Calculated properties

Formula & Symmetry & System & lab value & Functional & Remark & Result \\
\hline
TaTi2KO6 & P4mm, no. 99 & - & - & DFT-PBE & not the ground state & density of states within about 0.2 eV of the Fermi level 0.295 states/eV per atom; spin polarisation near the Fermi level 69.46 %; largest spin moment on one atom 0.892 μB \\
Ti2WSi2Ge4 & C2 & +1.6% uniaxial strain along [010] & - & DFT-PBEsol & - & density of states within about 0.2 eV of the Fermi level 0.307 states/eV per atom; energy relative to the unstrained cell 3.213 meV/atom; uniaxial stress, positive in tension 4.385 GPa \\
Mo2N & I4_1/amd, no. 141 & - & - & WC & - & density of states within about 0.2 eV of the Fermi level 0.664 states/eV per atom \\
CsCl-type AgCd & - & - & - & PW91 & - & density of states within about 0.2 eV of the Fermi level 0.257 states/eV per atom \\
WHfTe2Se2 & - & nanosheet & - & revPBE & - & density of states within about 0.2 eV of the Fermi level 0.618 states/eV per atom \\
HfPtS2Te2 & - & sheet & - & DFT-PBE & - & density of states within about 0.2 eV of the Fermi level 0.279 states/eV per atom \\
CrHf3N4 & Pm-3m, no. 221 & constrained to the Hf3TiN4 lattice & - & DFT (r2SCAN) & - & density of states within about 0.2 eV of the Fermi level 0.256 states/eV per atom; spin polarisation near the Fermi level 17.30 %; shear modulus (Hill average) 180.2 GPa; Young's modulus (Hill average) 443.6 GPa; elastic constant C11 581.9 GPa; elastic constant C12 120.7 GPa \\
AuBNBr & P3m1, no. 156 & constrained to the AuBNCl lattice & - & DFT (r2SCAN) & doubtful & density of states within about 0.2 eV of the Fermi level 0.212 states/eV per atom \\
YB6 & Pm-3m, no. 221 & +2.25% biaxial strain parallel to (111) & - & SCAN & - & density of states within about 0.2 eV of the Fermi level 0.118 states/eV per atom \\
TaSiC2 & P3m1 & - & - & DFT (LDA) & - & density of states within about 0.2 eV of the Fermi level 0.508 states/eV per atom; mean Fermi velocity 3.239 10⁵ m/s \\
TaHfN2 & P-6m2, no. 187 & uniaxial strain ε = +1% along [0001] & - & DFT-PBE & - & density of states within about 0.2 eV of the Fermi level 0.309 states/eV per atom; mean Fermi velocity 4.993 10⁵ m/s; energy relative to the unstrained cell 1.663 meV/atom; uniaxial stress, positive in tension 5.269 GPa \\
L10 PdFe & - & at a pressure of 10 GPa & PdFe (P4/mmm) at ambient pressure: ordered moment = 3.01 μB (for Fe, extrapolated from room temperature to 0 K, by neutron diffraction) & DFT-PBEsol & - & density of states within about 0.2 eV of the Fermi level 0.578 states/eV per atom; mean Fermi velocity 4.881 10⁵ m/s; spin polarisation near the Fermi level -56.01 %; largest spin moment on one atom 2.808 μB \\
NiPtCoMn & Pmm2, no. 25 & +1% equibiaxial strain in (100), other strain components zero & - & TPSS & - & density of states within about 0.2 eV of the Fermi level 0.813 states/eV per atom; mean Fermi velocity 3.009 10⁵ m/s; spin polarisation near the Fermi level -32.28 %; largest spin moment on one atom 3.354 μB \\
TiSe2 & - & nanosheet & - & DFT-PBE & - & density of states within about 0.2 eV of the Fermi level 0.302 states/eV per atom \\
Cu6RhIr & P-6m2, no. 187 & at a pressure of 12 GPa & - & DFT-PBE & - & density of states within about 0.2 eV of the Fermi level 0.866 states/eV per atom \\
Ti3HfN4 & R-3m, no. 166 & - & - & SCAN & - & density of states within about 0.2 eV of the Fermi level 0.379 states/eV per atom \\